According to MS-B86bl, Zr3Rh (Pm-3n) has a DOS near EF (about ±0.2 eV) of 1.277 states/eV per atom.
According to BEEF-vdW, lanthanum titanium nickel germanide (LaTiNi2Ge2) (#164) has a V/N of 17.7 Å^3/atom.
According to MACE-MPA-0 (machine-learned potential), intermetallic Zr8Co3Cu (#21) ((010) in-plane biaxial strain of -1%) has a V/N of 18.5 Å^3/atom.
According to LDA, NbW2Mo4 (C2/m) (at 12 GPa) has a DOS near EF (about ±0.2 eV) of 0.491 states/eV per atom.
According to r2SCAN+rVV10, C7H5IO2 (#4) has a conduction-band effective mass of 4.07 m_e.
According to r2SCAN+rVV10, intermetallic Co2Ir4GaAl (#123) has a net magnetic moment μ of 0.73 μB/atom.
According to PBEsol, iron palladium boride (Fe2PdB2) (#127) has a shear modulus (VRH average) of 93.10 GPa, a polycrystalline Young's modulus (Hill) of 247.7 GPa, an elastic stiffness constant C11 of 365.7 GPa, an elastic stiffness constant C12 of 206.3 GPa, an elastic stiffness constant C13 of 191.2 GPa and an elastic stiffness constant C33 of 297.7 GPa.
According to PBEsol, intermetallic Zr3Fe2Rh (#123) has a DOS near EF (about ±0.2 eV) of 0.631 states/eV per atom, a spin polarisation of the electronic states near the Fermi level of 43.91 %, a largest on-site spin moment of 0.776 μB, a magnetocrystalline anisotropy energy E_MCA (positive favors an easy axis) of -0.005 meV/atom, a magneto-crystalline anisotropy energy (MAE) per volume (positive values favour an easy axis) of -0.050 MJ/m³ and an orbital moment of the most magnetic element of 0.017 μB.
At the HSE06 level, Cd2Zn4STe2Se3 (#8) ((001) in-plane biaxial strain of -2%) shows a unit cell dimension a of 21.41 Å, a length of lattice vector b of 4.128 Å, a cell parameter along the c axis of 7.358 Å, a crystal density of 5.449 g/cm³, an average nearest-neighbour interatomic distance of 2.477 Å and a minimum first-shell distance around S of 2.323 Å.
According to r2SCAN+D3(BJ), C2H6Mg (#14) (same cell size and shape as C2H6Zn) (remark: doubtful) has a direction-averaged hole mass mh (harmonic mean) of 2.024 m_e.
According to MACE-MPA-0 (machine-learned potential), VNb9 (P4/mmm) has a formation energy of 0.01 eV atom⁻¹.
In experiments on unstrained Cu2ZnGeSe4 (I-4), the band gap is 1.38 eV (powder, diffuse reflectance). According to HSE06, stannite Cu2ZnGeSe4 (#121) (+1% uniaxial strain parallel to [110]) has a calculated min. direct gap of 0.844 eV, a strain energy Es of 0.557 meV/atom and a uniaxial stress σ (positive in tension) of 0.808 GPa.
According to PBEsol, ordered PbS0.2Se0.8 (#12) ((001) in-plane biaxial strain of +2%) has a strain energy Es of 6.757 meV/atom and an average in-plane normal stress (+ tensile, − compressive) of 1.913 GPa.
At the HSE06 level, tungsten tin platinum sulfide (WSn2PtS8) (#10) (remark: doubtful: it includes the strain energy of another functional's geometry) shows a formation energy of -0.33 eV atom⁻¹.
According to r2SCAN+SOC, ZrSc2Ti3Sn3 (Amm2) has a formation energy of -0.48 eV atom⁻¹.
According to PBEsol, intermetallic CoAuCu4 (#47) has a DOS near EF (about ±0.2 eV) of 0.723 states/eV per atom, a spin polarisation of the electronic states near the Fermi level of -60.43 % and a largest on-site spin moment of 1.581 μB.
According to PET-OMat-S (machine-learned potential), titanium niobium arsenide (TiNbAs) (#129) has a formation energy of -0.45 eV atom⁻¹.
At the BEEF-vdW level, intermetallic La4Ag2CdGa (#166) shows a calculated energy band gap of 0.00 eV.
In experiments on SnSe (Fm-3m), the volume is 27.27 Å³/atom (diffraction). According to MACE-MPA-0 (machine-learned potential), SnSe (F-43m) has a V/N of 38.0 Å^3/atom.
According to r2SCAN, intermetallic ScNi2Zn (#123) (same cell size and shape as TiNi2Zn) has an elastic stiffness constant C13 of 163.5 GPa, an elastic stiffness constant C33 of 248.8 GPa, an elastic stiffness constant C44 of 80.41 GPa and a ν_VRH of 0.380.
According to PBEsol, iron vanadium silicide (FeV2Si2) (#127) has a V/N of 12.3 Å^3/atom.
According to LDA, InAl7N2P6 (Pmm2) (+2.4% uniaxial strain along [010], other dimensions held) has a calculated energy band gap of 0.00 eV.
At the OFR2 level, intermetallic Fe7Al2 (#164) shows a net magnetic moment μ of 1.67 μB/atom.
At the EV93 level, barium strontium rhodium hydride (BaSrRhH5) (#44) (-2.4% uniaxial strain parallel to [100]) (remark: doubtful) shows a direction-averaged hole mass mh (harmonic mean) of 3.869 m_e.
According to PET-OMAD-S+D3(BJ) (machine-learned potential), HgMg2S2Se (R3m) has a lowest zone-centre optic mode frequency (negative when imaginary) of 32.63 1/cm.
At the rVV10 level, C26H16O2 (#14) ((010) in-plane biaxial strain of +2%) shows a conduction-band effective mass of 1.70 m_e.
At the r2SCAN+rVV10 level, HfRe2S3Se2Te (#8) ((001) plane strained biaxially by -2.4%, remaining dimensions unchanged) shows an average nearest-neighbour interatomic distance of 2.457 Å, a minimum first-shell distance around Re of 2.343 Å and a distance from rhenium to the furthest atom in its first coordination sphere of 2.671 Å.
At the r2SCAN level, VNi2Si3 (I-42d) shows a crystal density of 5.264 g/cm³, an average nearest-neighbour interatomic distance of 2.333 Å, a unit cell dimension a of 5.427 Å and a cell parameter along the c axis of 10.82 Å.
At the PET-OMAD-S (machine-learned potential) level, a 2D slab of InGa2TeSe2 (uniaxially strained in-plane by +3%, normal to a shortest lattice vector) shows a strain energy Es of 4.758 meV/atom and an in-plane uniaxial stress (+ tensile, − compressive) of 1.485 N/m.
At the PBEsol level, TaMnGa (I4mm) shows a V/N of 14.1 Å^3/atom.
At the optB88-vdW level, ZrMn6AlIn3Sn2 (#187) (magnetic ordering: ferromagnetic) (remark: doubtful: it includes the strain energy of another functional's geometry) shows a formation energy of 0.09 eV atom⁻¹.
According to MACE-MPA-0 (machine-learned potential), intermetallic NbMoGa6 (#123) has an elastic stiffness constant C44 of 71.32 GPa, a ν_VRH of 0.284, a longitudinal acoustic velocity (polycrystalline average) of 5.335 km/s, a transverse acoustic velocity vT in polycrystalline form of 2.932 km/s and a Debye characteristic temperature from elastic data of 391.4 K.